Computed values

Within PBEsol, rubidium hexachloroplumbate(IV) (Rb2PbCl6) in Fm-3m (remark: doubtful) is found to have an ε_s of 9. VSe in P63/mmc (-1% uniaxial strain along [0001]) was studied in r2SCAN-L (remark: not the ground state), where its net magnetic moment μ equals 1.4 Bohr magnetons per atom. AgAl7 in Cmmm was studied in HSE06, where its heat of formation equals 0.0 eV/atom. LaInCN2O2 in P3m1 was studied in vdW-DF3-opt1, where its minimum optical phonon frequency ω_min at the Γ point (imaginary modes negative) equals 82.28 cm-1. Within BEEF-vdW, BaCaAg2As2 in P-3m1 (+2% biaxial strain in the (11-20) plane) (remark: doubtful: differences from other cells or methods may come from unequal k-meshes, smearings or other settings; without LO-TO splitting) is found to have a highest-frequency Γ mode without LO–TO splitting of 174 cm-1. dithallium sulfide (Tl2S) in P-3m1 was studied in PBEsol (remark: doubtful: it relaxed to a cell whose proportions differ from the given one's by over 8%), where its volume per atom equals 29 Å³/atom. In the lab, it shows a volume of 28.71 Å³/atom (diffraction). zinc blende indium monophosphide in F-43m (-1.5% biaxial strain in the (110) plane) was studied in PET-MAD-S 1.6 (machine-learned potential), where its volume per atom equals 25 Å³/atom. In experiments on unstrained InP (F-43m), the volume is 25.27 Å³/atom (diffraction). Zr2InN in P63/mmc (-1% biaxial strain in the (11-20) plane) was studied in PBEsol, where its volume per atom equals 17 Å³/atom.